Simulation summary

At the PET-OMat-S (machine-learned potential) level, Al2Pt (P-3m1) shows a volume of 15.8 Å³/atom. Experimentally, Al2Pt (Fm-3m) has a volume of 17.20 Å³/atom (diffraction).